Simulation summary

Task: estimate the HSEsol result for Cu2MgSc (110) (Fm-3m, no. 225) (6.7 Å film).
Answer: WF 3.61 eV

Task: estimate the r2SCAN+SOC result for Ba2SnTe3 (001) (C2/c, no. 15) (13.6 Å film) (remark: doubtful: it includes the strain energy of another functional's geometry).
Answer: surface energy 0.31 J/m2

Q: What does GGA-PBEsol give for the (110) surface of Ti3Se4 (C2/m) (6.7 Å film)?
A: The density of electronic states g(E) within roughly 0.2 eV on either side of the Fermi level is 0.876 states/eV per atom.

Q: What does GGA-PBEsol give for Cd5Pb3S2Se2Te4 (Fmmm, no. 69)?
A: The enthalpy of formation is -0.31 eV atom⁻¹.

Task: estimate the GGA-PBEsol result for a neutral Al-on-P antisite (next to 1 Al and 3 In) in AlAsInP (R3m, no. 160) (32-atom cell) (remark: doubtful).
Answer: net magnetic moment of the simulation cell (spin only) 0.221 μB and highest spin moment of any atom 0.020 μB

Task: estimate the HISS result for Nb2Se3Te (P-6m2, no. 187).
Answer: density of electronic states g(E) within roughly 0.4 eV on either side of the Fermi level 0.649 states/eV per atom

As measured, GeLi2S4Zn (Pc) has a volume of 19.84 Å³/atom (296 K, diffraction).
Task: estimate the GGA-PBEsol result for GeLi2S4Zn (Fmm2, no. 42) (remark: doubtful: it relaxed to a cell whose proportions differ from the given one's by over 8%).
Answer: atomic volume 19.6 A^3/atom

Task: estimate the GGA-PBEsol result for Bi3P6Sb5Se2 (Cm, no. 8).
Answer: atomic volume 24.2 A^3/atom

Q: What does PET-OMAD-S (machine-learned potential) give for NbW2 (100) (Cmmm, no. 65) (6.4 Å film)?
A: The surface energy is 3.70 J/m2.

Task: estimate the PET-OMat-S (machine-learned potential) result for the (100) surface of OsBiSe (P21/c) (12.0 Å film).
Answer: surface energy 0.88 J/m2

Task: estimate the r2SCAN+SOC result for the (10-10) surface of Sc3Pd2Al3Si (P-62m) (12.2 Å film).
Answer: surface energy 1.61 J/m2

Q: What does r²SCAN give for a neutral Hf-on-Cr antisite in CCr2Hf4N5 (P-3m1, no. 164) (48-atom cell, from the pure elements) (remark: doubtful)?
A: The formation energy is -2.53 eV.